Calculated properties

TiZrP2Cl2, nanosheet, biaxial in-plane strain ε = +2% by DFT-LDA → near-Fermi-level density of states (DOS, window half-width ≈ 0.2 eV) 0.109 states/eV per atom
ordered AlP0.875As0.125 [No. 8], biaxially strained by +2% in the (010) plane by HSE06@PBE → calculated bandgap 1.05 eV
CoMo2S4 [No. 12], (010) biaxial strain, ε∥ = +2%, ε⊥ = 0 by GGA-PBE → average nearest-neighbour interatomic distance 2.361 Å, shortest Co nearest-neighbour distance 2.357 Å, maximum distance from Co to its first-shell neighbors 2.360 Å
GaInAsSb [No. 160] by PET-OMat-S (machine-learned potential) → volume per atom 29.8 Å3/atom
SnZnS2 [P4/mmm] by r²SCAN → volume per atom 20.3 Å3/atom
AgP2BiSe6, nanosheet, biaxial in-plane strain ε = -3% by HSE06@PBE (remark: doubtful) → CBM depth below vacuum 3.76 eV
Ni4CaSrAs4 [No. 12] by GGA-PBEsol → near-Fermi-level density of states (DOS, window half-width ≈ 0.2 eV) 0.508 states/eV per atom
InScYN3 [No. 156] by GGA-PBE → electron effective mass 0.48 m0
Ca3FeN3 [P63/m], +1% biaxial strain in the (0001) plane, other dimensions held by GGA-PBEsol → near-Fermi-level density of states (DOS, window half-width ≈ 0.4 eV) 0.314 states/eV per atom, largest local magnetic moment (spin contribution) 1.711 μB, energy relative to the unstrained structure 1.651 meV atom⁻¹, mean in-plane stress (negative in compression) 1.836 GPa
NaGaSiO4 [I212121], at 3 GPa by DFT-LDA → electron effective mass 0.41 m0
cubic spinel Ge3N4 by GGA-PBE (remark: without LO-TO splitting) → ω_max(Γ) 797 cm^-1; vs measured: highest zone-centre phonon = 856 cm⁻¹ (powder, Raman spectroscopy)
SbGaNAs [No. 25] by MACE-MPA-0 (machine-learned potential) → volume per atom 20.1 Å3/atom
CrAgSeTe [No. 160], under 4 GPa pressure by CHGNet 0.3.0 (machine-learned potential) → volume per atom 24.0 Å3/atom
BiPtY [No. 216], ε = +2% along [111], all other strain components zero by optB88-vdW (remark: without LO-TO splitting) → ω_max(Γ) 151 cm^-1
InB3N2As2 [No. 25] by DFT-LDA → volume per atom 13.9 Å3/atom
TiCaO2Te [No. 156] by GGA-PBE (remark: without LO-TO splitting) → ω_max(Γ) 549 cm^-1